Simulation summary

crystal, symmetry, method, net spin moment [μ_B/atom], experimental value
Ba2MgReO6, Fm-3m, r2SCAN, 0.10, "saturation moment per atom = 0.0307 μB (2 K, magnetometry at 7 T along the easy [110] axis)"
tennantite (Cu12As4S13), -, r2SCAN, 0.06, -
AmSb, Fm-3m, r²SCAN+rVV10, 0.00, -
monoclinic Rh1 Te4 V1, Cm, r²SCAN+rVV10, 0.00, -
monoclinic Fe1 S8 Ti4, C2/m, r2SCAN, 0.18, -
cubic Co1 Hf1 Ir1 Sc1, F-43m, r2SCAN, 0.26, -
Sr3CuFe2O8, Pmmm, r2SCAN, 0.00, -
hexagonal Ca2 Co12 P7, P-6, r2SCAN, 0.36, -